Within r²SCAN+rVV10, a (10-10)-oriented ordered Ba0.5Ca0.5AgSb surface (P-3m1) (AgSb termination above BaCa) is found to have a tensile surface stress averaged over directions of -0.1 N/m.
A pair of B_Si and Si_B antisite defects in B2Rh5Sc2Si (P4/mbm) (charge: 0) was studied in r2SCAN meta-GGA, where its energy to exchange two nearby atoms equals 2.17 eV.
Within r²SCAN with HSE06 band edges, a fluorine-site vacancy in cubic perovskite CaCsF3 (Pm-3m) (under the most favorable growth conditions for the defect) is found to have a formation energy with Fermi level in mid gap of -1.27 eV.
GeS (P4/nmm) was studied in r²SCAN+rVV10, where its exfoliation energy equals 24.7 meV/Å², its exfoliation energy equals 91 meV/atom, its exfoliation energy from a better stacking equals 28.4 meV/Å², its layer ionisation energy equals 4.74 eV and its layer electron affinity equals 3.19 eV.
Within DD-RSH-CAM, interstitial H in WO2Cl2 (Pmc21) (remark: further charges may be stable) is found to have a transition level above valence band (+1/0) of 3.02 eV and a transition level below conduction band (+1/0) of 1.61 eV.
Experimentally, GaSe (P63/mmc) has a volume of 24.24 Å³/atom (diffraction). Within r²SCAN+rVV10, GaSe (C2/m) is found to have a volume of 25.0 Å³ per atom.
YCrI6 (C2) was studied in r²SCAN+U+rVV10, where its computed layer band gap equals 1.51 eV, its computed layer least direct gap within one spin equals 1.61 eV and its computed layer band gap with spin-orbit coupling equals 1.19 eV.
Interstitial H in Mg2Cd3TeS4 (I-4m2) was studied in r²SCAN+rVV10 with HSE06 band edges, where its transition level above valence band (+1/-1) equals 1.08 eV and its transition level below conduction band (+1/-1) equals 0.69 eV.
a (0001)-oriented Ba3InO9Ru2 surface (P6_3/mmc) (a half layer of In termination above 3 O) was studied in r2SCAN meta-GGA, where its outer atoms move out from slab middle (In) equals 0.27 Å.
Within r²SCAN+rVV10 with HSE06 band edges, an indium-on-cadmium substitution in AgCd2GaSe4 (I-42m) (under the most favorable growth conditions for the defect) is found to have a formation energy with Fermi level in mid gap of 0.01 eV.
Within r2SCAN meta-GGA, a neutral Ga vacancy in Nb5Ga3 (I4/mcm) (site 4a at 0 0 0.25, Ga-rich) is found to have a formation energy of 3.14 eV.
Within r2SCAN meta-GGA, a disordered solid solution of Ga0.867Ru0.133As (F-43m) is found to have a mean nearest neighbour distances (Ga–As) of 2.46 Å and a mean nearest neighbour distances (Ru–As) of 2.37 Å.
An iodine-on-tellurium substitution in alpha-As2Te3 (C2/m) (4i Wyckoff site with reduced coordinates (0.28, 0, 0.34)) was studied in r²SCAN+rVV10 with HSE06 band edges (remark: further charges may be stable), where its transition level above valence band (+1/-1) equals 0.43 eV and its transition level below conduction band (+1/-1) equals 0.33 eV.
A disordered solid solution of MoSe1.879Te0.121 (R3m) was studied in r²SCAN+rVV10, where its mean nearest neighbour distances (Mo–Se) equals 2.53 Å and its mean nearest neighbour distances (Mo–Te) equals 2.70 Å.
Diffusion of interstitial lanthanum in monoclinic LaO3V (ion charge: 3, path: the easiest) was studied in r²SCAN+U on a learned potential's paths, where its migration barrier equals 1.18 eV.
2H-BaNiO3 (P63/mmc) was studied in r2SCAN meta-GGA, where its nearest neighbours (Ni–O) equals 1.87 Å and its nearest neighbours (Ba–O) equals 2.83 Å.
Within HSE06 hybrid DFT, a boron-on-beryllium substitution next to an oxygen-site vacancy in wurtzite BeO (P6_3mc) (remark: B_Be–v_O can rearrange into a lower defect; shallow levels aren't counted) is found to have a highest stable charge of 3 e.
a (001)-oriented Al4Tb surface (Imma) (2 Al termination above TbAl) was studied in r2SCAN meta-GGA, where its tensile surface stress averaged over directions equals 1.9 N/m.
Within r2SCAN meta-GGA, a (0001)-oriented AlNTi2 surface (R-3m) (Ti termination above N) is found to have a work function of 4.74 eV.
A nickel-on-niobium substitution in M-fergusonite LuNbO4 was studied in r²SCAN with HSE06 band edges (remark: further charges may be stable), where its emission width at 300 K (hole capture at charge -3) equals 0.56 eV.
A beryllium-on-carbon substitution in 4H-CSi (crystallographic site 2a located at 0, 0, 0.19) was studied in HSE06 hybrid DFT (remark: further charges may be stable), where its zero phonon line (hole capture at charge -1) equals 1.70 eV, its relaxation energy (hole capture at charge -1) equals 0.40 eV, its mean phonon energy (hole capture at charge -1) equals 83 meV, its lower bound on the Huang Rhys factor (hole capture at charge -1) equals 4.8, its classical barrier to nonradiative capture (hole capture at charge -1) equals 1.06 eV and its emission peak if radiative (hole capture at charge -1) equals 1.30 eV.
Within HSE06 hybrid DFT, a nitrogen-on-oxygen substitution next to a gallium-site vacancy in GaInO4Zn (P2/m) (modeled as an ordered alloy) (remark: the host may rearrange around N_O–v_Ga(+4); N_O–v_Ga(+4) may not be converged) is found to have a net spin moment (charge +4) of 0 μB.
Within r²SCAN+rVV10 with HSE06 band edges, an arsenic-on-germanium substitution in Br7Cs2Ge2Rb (C2/m) is found to have a unpaired electrons (charge +1) of 0.00, a unpaired electrons (charge 0) of 1 and a unpaired electrons (charge -1) of 0.00.
Within HSE06 hybrid DFT, an iron-on-zirconium substitution in orthorhombic perovskite O3PbZr (Pbam) is found to have a zero phonon line (hole capture at charge -2) of 2.48 eV, a relaxation energy (hole capture at charge -2) of 1.02 eV, a mean phonon energy (hole capture at charge -2) of 65 meV, a lower bound on the Huang Rhys factor (hole capture at charge -2) of 15.7, a classical barrier to nonradiative capture (hole capture at charge -2) of 0.52 eV and an emission peak if radiative (hole capture at charge -2) of 1.46 eV.